Simulation summary

Be2SeS in P-4m2, 2 + 2 superlattice | GGA-PBEsol | volume 15.5 Å³/atom
layered alpha-LiAlO2, -0.8% isotropic strain within the (11-20) plane | r²SCAN | volume 7.9 Å³/atom [lab value: unstrained LiAlO2 (P41212): volume 10.52 Å³/atom (diffraction)]